compound; symmetry; system; theory; remark; result; lab value
TaSnSe4; P-3m1; -3% biaxial strain in the (0001) plane; PBEsol; -; D(E) averaged from about 0.2 eV below to about 0.2 eV above E_F 0.304 states/eV per atom; -
HgMg7S6Se2; Cm; -; LDA; -; enthalpy of formation -1.22 eV atom⁻¹; -
GaBPSb; P3m1; -; LDA; -; enthalpy of formation -0.02 eV atom⁻¹; -
Sr2ScSbO6; I4/m; on the lattice of Sr2GaSbO6; PBE; -; CBM effective mass 0.59 m_e; -
NaLiSiH6; F-43m; +1% uniaxial strain along [111]; PBE; -; "cell length a 7.071 Å; crystal density 1.204 g/cm3; mean NN distance 1.740 Å; distance from lithium to the closest atom in its first coordination shell 1.924 Å; longest Li–neighbour distance in the first coordination sphere 1.935 Å; average strain perpendicular to the loading direction -0.202 %"; -
LiYInP2; Pmmm; -; PBEsol; doubtful: the k-mesh, or the interpolation on it, may be too coarse; D(E) averaged from about 0.2 eV below to about 0.2 eV above E_F 0.311 states/eV per atom; -
InN; F-43m; -; MACE-MPA-0 (machine-learned potential); -; "Hill-averaged shear modulus G_H 46.88 GPa; Hill Young's modulus E_H 123.4 GPa; energy relative to wurtzite 24.16 meV per atom; polycrystalline Poisson's ratio ν (Hill average) 0.316; hardness (Vickers, empirical estimate) 7.079 GPa; longitudinal sound velocity v_l (polycrystalline) 5.138 km/s"; InN (wurtzite, P63mc): Knoop hardness = 1140 kgf/mm²
VS2; R-3m; -; rev-vdW-DF2; -; "D(E) averaged from about 0.2 eV below to about 0.2 eV above E_F 0.730 states/eV per atom; mean magnitude of the group velocity on the Fermi surface 3.081 10⁵ m/s; free-carrier plasma energy averaged over all directions 3.630 eV; free-carrier plasma energy in the ab plane 4.253 eV; Drude ħω_p (c-axis component) 1.828 eV; mean ρ_0 × λ over crystal directions 13.00 10⁻¹⁶ Ω m²"; -
ordered Sn0.5Ge0.5O2; Cmmm; -; rigid-ion Morse (force field); -; "Hill-averaged shear modulus G_H 136.7 GPa; Hill Young's modulus E_H 346.2 GPa; polycrystalline Poisson's ratio ν (Hill average) 0.267; longitudinal sound velocity v_l (polycrystalline) 8.041 km/s; transverse acoustic velocity v_T in polycrystalline form 4.535 km/s; Debye temperature Θ_D from the average sound velocity 683.0 K"; -
NaCoMnF6; P42nm; -; PBE+U; -; net magnetic moment μ 0.78 μB/atom; -
LiPt6Mg; P4/mmm; on the lattice of LiPt6Zn; r2SCAN; -; D(E) averaged from about 0.2 eV below to about 0.2 eV above E_F 0.699 states/eV per atom; -
KLaZr2O6; Amm2; -; SevenNet-0 (machine-learned potential); -; enthalpy of formation -3.17 eV atom⁻¹; -
HfWO5; Pmc21; -; PBEsol; -; CBM effective mass 1.71 m_e; -
Ga2TeSe; R3m; -; PET-OMat-S+D3(BJ) (machine-learned potential); -; enthalpy of formation -0.41 eV atom⁻¹; -
ordered Ge0.5Si0.5O2; Cmmm; -; MACE-MPA-0 (machine-learned potential); without LO-TO splitting; maximum zone-center phonon frequency (no LO-TO splitting) 859 cm^-1; -
vacancy-ordered double perovskite Cs2TeCl6; Fm-3m; -; PBEsol; -; "cell length a 10.44 Å; crystal density 3.538 g/cm3; mean NN distance 2.800 Å; distance from chlorine to the closest atom in its first coordination shell 2.546 Å; longest Cl–neighbour distance in the first coordination sphere 2.546 Å"; a = 10.445 Å, density = 3.501 g/cm³ (K2PtCl6 type, 298 K, pycnometry in toluene)
FeCoSi4; R-3m; -; PET-OMat-S (machine-learned potential); without LO-TO splitting; maximum zone-center phonon frequency (no LO-TO splitting) 333 cm^-1; -
delta′-NbN; -; started as P63/mmc; PBE; -; "crystal density 8.282 g/cm3; mean NN distance 2.214 Å; cell length a 2.983 Å; c 5.565 Å; minimum pair distance r_min around Nb sites 2.214 Å"; "a = 2.97, c = 5.55 Å (δ'); NbN (cubic, Fm-3m): density = 8.47 g/cm³ (298 K)"
ordered AlP0.5As0.5; P3m1; -; PBEsol; -; bulk modulus K 79 GPa; -
HfSiS; P4/nmm; -; PBE+D3(BJ); -; enthalpy of formation -1.32 eV atom⁻¹; -
dhcp Pd; -; -; PBEsol; -; cell volume per atom 14.6 Å^3/atom; Pd (Fm-3m): volume = 14.75 Å³/atom (diffraction)
ZrSnS4; P2/m; -; r²SCAN+rVV10; doubtful: so small a gap may close between the k-points; calculated band gap 0.03 eV; -
In6P5As; P3m1; -; HSE06@PBE; -; calculated band gap 1.01 eV; -
AgBiSeTe; R3m; +2.4% biaxial strain in the (11-20) plane; CHGNet 0.3.0 (machine-learned potential); -; cell volume per atom 32.8 Å^3/atom; -
LaAlSi; I41md; -; PBE; without LO-TO splitting; maximum zone-center phonon frequency (no LO-TO splitting) 410 cm^-1; highest zone-centre phonon = 422 cm⁻¹ (body-centered tetragonal, LaPtGe-type, single crystal, 300 K, polarized Raman spectroscopy)
NaHgSc2Te4; P4/mmm; -; PET-OMAD-S (machine-learned potential); without LO-TO splitting; maximum zone-center phonon frequency (no LO-TO splitting) 220 cm^-1; -
CuMnO2; C2/m; -; PBE; doubtful; "D(E) averaged from about 0.2 eV below to about 0.2 eV above E_F 0.085 states/eV per atom; spin polarization near the Fermi level 43.48 %"; -
PbAl2ZrO6; P4/mmm; on the lattice of BaAl2ZrO6; PW91; -; CBM effective mass 0.71 m_e; -
pyrite-type RuS2; Pa-3; at 9 GPa; PBEsol; -; lowest zone-center optical phonon frequency (negative if imaginary) 187.5 cm^-1; -
Al6P2As3Sb; P3m1; -; PBEsol; -; D(E) averaged from about 0.4 eV below to about 0.4 eV above E_F 0.311 states/eV per atom; -
CaSnO2S; P4/mmm; at 3 GPa; PBEsol; doubtful; D(E) averaged from about 0.2 eV below to about 0.2 eV above E_F 0.026 states/eV per atom; -
InBAsP; Pmn21; -; PET-OMat-S (machine-learned potential); -; lowest zone-center optical phonon frequency (negative if imaginary) 61.22 cm^-1; -